First-principles data

1. Ca2YNbO6 (P21/c): DFT-r2SCAN volume per atom 13.1 A^3/atom
2. sinoite (Si2ON2): r2SCAN+rVV10 volume per atom 11.8 A^3/atom [experiment: volume 11.70 Å³/atom (diffraction)]
3. ScHfSb (P4/nmm): DFT-r2SCAN volume per atom 22.8 A^3/atom
4. Li2Pr2Cu15 (R-3m): DFT-r2SCAN volume per atom 14.0 A^3/atom
5. Y2InSn3 (Amm2): optB86b-vdW volume per atom 25.7 A^3/atom
6. MgZn4S5 (P3m1): r2SCAN+rVV10 volume per atom 20.0 A^3/atom
7. Hg2BeTe3 (Cmc21): DFT-r2SCAN volume per atom 30.4 A^3/atom
8. Y6AlSi2 (Immm): DFT-r2SCAN volume per atom 26.1 A^3/atom
9. Tl4PbSe3 (I4/mcm): r2SCAN+rVV10 volume per atom 28.2 A^3/atom
10. Rb2TeO3 (C2/m): DFT-HSE06 volume per atom 24.1 A^3/atom [experiment: volume 22.73 Å³/atom (diffraction)]
11. Fe9Co7 (Pm-3m): DFT-r2SCAN volume per atom 11.4 A^3/atom
12. LaSnF7 (P21/c): DFT-r2SCAN volume per atom 16.4 A^3/atom
13. schafarzikite (FeSb2O4): r2SCAN+U volume per atom 16.0 A^3/atom [experiment: volume 15.58 Å³/atom (diffraction)]
14. Ca2Au7Al3 (P-6m2): DFT-r2SCAN volume per atom 19.9 A^3/atom
15. TiTaSbO6 (P-1): DFT-r2SCAN volume per atom 12.3 A^3/atom
16. InAl(BO3)2 (R-3): DFT-HSE06 volume per atom 9.1 A^3/atom
17. Mg2Rh3P (P4132): DFT-r2SCAN volume per atom 14.9 A^3/atom
18. cubic GeTe: DFT-HSE06 volume per atom 26.4 A^3/atom [experiment: volume 27.27 Å³/atom (diffraction)]
19. Ti3Mn2Hg (P4/mmm): DFT-r2SCAN volume per atom 16.1 A^3/atom
20. ZrTeSe (P3m1): DFT-HSE06 volume per atom 30.6 A^3/atom
21. La3SnO (Pm-3m): DFT-r2SCAN volume per atom 25.9 A^3/atom
22. Ga2TcCl6 (Fm-3m): DFT-r2SCAN volume per atom 25.1 A^3/atom
23. CoP2O6 (C2/c): r2SCAN+U volume per atom 11.9 A^3/atom [experiment: volume 11.84 Å³/atom (diffraction)]
24. Ba3WO6 (Fm-3m): HSEsol volume per atom 16.8 A^3/atom
25. HfAsTe (Immm): r2SCAN+rVV10 volume per atom 22.2 A^3/atom
26. MgBeSn2Sb4 (I-4): r2SCAN+rVV10 volume per atom 30.9 A^3/atom
27. SrLaNiRuO6 (Pc): r2SCAN+U volume per atom 12.2 A^3/atom
28. LaZnGa (P63/mmc): DFT-r2SCAN volume per atom 23.5 A^3/atom
29. Y2Pd5Au5 (C2/m): DFT-r2SCAN volume per atom 17.6 A^3/atom
30. Ba2ZrS4 (P42/ncm): r2SCAN+rVV10 volume per atom 27.7 A^3/atom
31. Rb2Mg2S3 (C2/m): DFT-HSE06 volume per atom 27.9 A^3/atom
32. Cd2ZnSe3 (Imm2): DFT-r2SCAN volume per atom 26.6 A^3/atom